Crystal & Space group & System & experimental value & Functional & Remark & Result \\
\hline
KLaTi2O6 & C2/m & [010] axis strained uniaxially by +1% & - & DFT (r2SCAN) & - & cell parameter a 11.37 Å; unit-cell edge length b 5.467 Å; lattice parameter c 5.890 Å; calculated density 3.612 g cm⁻³; average nearest-neighbor distance ⟨dNN⟩ 1.983 Å; shortest Ti nearest-neighbour distance 1.740 Å \\
MgHg4STe4 & Imm2 & - & - & DFT (r2SCAN) & - & cell parameter a 4.551 Å; unit-cell edge length b 4.574 Å; lattice parameter c 31.52 Å; calculated density 6.929 g cm⁻³; average nearest-neighbor distance ⟨dNN⟩ 2.741 Å; shortest Hg nearest-neighbour distance 2.655 Å \\
PtPd & P-6m2 & - & - & DFT (r2SCAN) & - & cell parameter a 2.738 Å; lattice parameter c 4.683 Å; calculated density 16.46 g cm⁻³; average nearest-neighbor distance ⟨dNN⟩ 2.738 Å \\
Y2ScInN4 & Cmmm & at a pressure of 8 GPa & - & DFT (r2SCAN) & - & cell parameter a 6.603 Å; unit-cell edge length b 9.387 Å; lattice parameter c 3.326 Å; calculated density 6.342 g cm⁻³; average nearest-neighbor distance ⟨dNN⟩ 2.303 Å; shortest Y nearest-neighbour distance 2.345 Å \\
In2PbBr2I2 & C2/m & - & - & hybrid DFT (HSE06) & - & cell parameter a 16.34 Å; unit-cell edge length b 4.477 Å; lattice parameter c 8.392 Å; calculated density 5.013 g cm⁻³; average nearest-neighbor distance ⟨dNN⟩ 3.184 Å; lattice angle β of the conventional cell 113.4 deg \\
In3AlAs3Sb & Pmm2 & - & - & hybrid DFT (HSE06) & - & cell parameter a 4.316 Å; unit-cell edge length b 8.659 Å; lattice parameter c 6.078 Å; calculated density 5.248 g cm⁻³; average nearest-neighbor distance ⟨dNN⟩ 2.588 Å; shortest As nearest-neighbour distance 2.485 Å \\
Ti3Sn2S5Se5 & P3m1 & at a pressure of 6 GPa & - & r2SCAN+D3(BJ) & - & cell parameter a 3.515 Å; lattice parameter c 27.61 Å; calculated density 5.263 g cm⁻³; average nearest-neighbor distance ⟨dNN⟩ 2.501 Å; shortest Sn nearest-neighbour distance 2.517 Å; longest Sn–X distance (X = first-shell neighbor) 2.616 Å \\
Rb3AuI2 & Immm & - & - & hybrid DFT (HSE06) & - & cell parameter a 5.198 Å; unit-cell edge length b 7.375 Å; lattice parameter c 15.61 Å; calculated density 3.924 g cm⁻³; average nearest-neighbor distance ⟨dNN⟩ 3.653 Å \\
CsRbBr2F2 & I4mm & at 1 GPa & - & DFT (r2SCAN) & - & cell parameter a 4.104 Å; lattice parameter c 19.74 Å; calculated density 4.158 g cm⁻³; average nearest-neighbor distance ⟨dNN⟩ 2.558 Å; shortest Br nearest-neighbour distance 2.350 Å; longest Br–X distance (X = first-shell neighbor) 2.649 Å \\
Mg2PbSiSb4 & I-4 & - & - & DFT (r2SCAN) & - & cell parameter a 6.491 Å; lattice parameter c 12.62 Å; calculated density 4.816 g cm⁻³; average nearest-neighbor distance ⟨dNN⟩ 2.688 Å; shortest Si nearest-neighbour distance 2.587 Å; longest Si–X distance (X = first-shell neighbor) 2.587 Å \\
HfSSe & P3m1 & ε_biax = -2% in the (0001) plane & - & r2SCAN+D3(BJ) & - & cell parameter a 3.617 Å; lattice parameter c 24.38 Å; calculated density 6.962 g cm⁻³; average nearest-neighbor distance ⟨dNN⟩ 2.577 Å; shortest S nearest-neighbour distance 2.524 Å; longest S–X distance (X = first-shell neighbor) 2.538 Å \\
kesterite Ag2ZnSiS4 & - & - & Ag2ZnSiS4 (monoclinic, Pc): density 4.366 g/cm³ (calculated from X-ray cell) & DFT (r2SCAN) & - & cell parameter a 5.706 Å; lattice parameter c 10.21 Å; calculated density 4.371 g cm⁻³; average nearest-neighbor distance ⟨dNN⟩ 2.268 Å \\
KNaPb2Br6 & R3 & - & - & DFT (r2SCAN) & - & cell parameter a 7.790 Å; lattice parameter c 20.60 Å; calculated density 4.399 g cm⁻³; average nearest-neighbor distance ⟨dNN⟩ 3.030 Å; average distance from Pb to its 6 nearest neighbors 3.040 Å \\
Cd4SnSe5 & I4/mmm & -2% uniaxial strain along [110] & - & DFT (r2SCAN) & - & cell parameter a 4.038 Å; lattice parameter c 28.89 Å; calculated density 6.793 g cm⁻³; average nearest-neighbor distance ⟨dNN⟩ 2.817 Å; shortest Sn nearest-neighbour distance 2.818 Å; longest Sn–X distance (X = first-shell neighbor) 2.945 Å \\
L12 TaIr3 & Pm-3m & at 2 GPa & TaIr3 (Pm-3m) at ambient pressure: a = 3.889 Å (diffraction), density 20.6 g/cm³ (approximate) & DFT (r2SCAN) & - & cell parameter a 3.891 Å; calculated density 21.36 g cm⁻³; average nearest-neighbor distance ⟨dNN⟩ 2.751 Å; shortest Ir nearest-neighbour distance 2.751 Å; longest Ir–X distance (X = first-shell neighbor) 2.751 Å; (V − V0)/V0 -0.562 % \\
VCoGe & P63/mmc & -1.6% biaxial strain in the (0001) plane & - & DFT (r2SCAN) & - & cell parameter a 4.020 Å; lattice parameter c 5.156 Å; calculated density 8.398 g cm⁻³; average nearest-neighbor distance ⟨dNN⟩ 2.407 Å; shortest Ge nearest-neighbour distance 2.321 Å; longest Ge–X distance (X = first-shell neighbor) 2.655 Å \\
ZrPtGe & F-43m & - & - & DFT (r2SCAN) & - & cell parameter a 6.170 Å; calculated density 10.15 g cm⁻³; average nearest-neighbor distance ⟨dNN⟩ 2.672 Å; shortest Pt nearest-neighbour distance 2.672 Å; longest Pt–X distance (X = first-shell neighbor) 2.672 Å \\
MgSiP2 & Cm & - & MgSiP2 (chalcopyrite, I-42d): density 2.29 g/cm³ (from lattice constants) & hybrid DFT (HSE06) & - & cell parameter a 12.70 Å; unit-cell edge length b 3.773 Å; lattice parameter c 7.041 Å; calculated density 2.272 g cm⁻³; average nearest-neighbor distance ⟨dNN⟩ 2.287 Å; lattice angle β of the conventional cell 97.76 deg \\
Cs2YbCl4 & I4/mmm & at 4.5 GPa & - & hybrid DFT (HSE06) & doubtful & cell parameter a 5.174 Å; average nearest-neighbor distance ⟨dNN⟩ 2.786 Å; shortest Cl nearest-neighbour distance 2.587 Å; longest Cl–X distance (X = first-shell neighbor) 2.687 Å \\
InGa5ScSb7 & R3m & - & - & DFT (r2SCAN) & - & cell parameter a 4.408 Å; lattice parameter c 76.67 Å; calculated density 5.254 g cm⁻³; average nearest-neighbor distance ⟨dNN⟩ 2.690 Å \\
ScTaO4 & I-4m2 & - & - & DFT (r2SCAN) & - & cell parameter a 3.933 Å; lattice parameter c 10.28 Å; calculated density 6.057 g cm⁻³; average nearest-neighbor distance ⟨dNN⟩ 1.994 Å; shortest Sc nearest-neighbour distance 2.054 Å; longest Sc–X distance (X = first-shell neighbor) 2.245 Å \\
HfZr2SiC4 & P3m1 & +1.5% biaxial strain in the (11-20) plane & - & DFT (r2SCAN) & - & cell parameter a 3.489 Å; lattice parameter c 11.61 Å; calculated density 6.015 g cm⁻³; average nearest-neighbor distance ⟨dNN⟩ 2.080 Å; shortest Si nearest-neighbour distance 1.907 Å; longest Si–X distance (X = first-shell neighbor) 2.128 Å \\
Mg3SSe2 & Immm & - & - & DFT (r2SCAN) & - & cell parameter a 3.797 Å; unit-cell edge length b 5.380 Å; lattice parameter c 11.41 Å; calculated density 3.746 g cm⁻³; average nearest-neighbor distance ⟨dNN⟩ 2.655 Å \\
WMo2C3 & Amm2 & - & - & DFT (r2SCAN) & - & cell parameter a 2.824 Å; unit-cell edge length b 2.911 Å; lattice parameter c 15.13 Å; calculated density 10.99 g cm⁻³; average nearest-neighbor distance ⟨dNN⟩ 2.191 Å \\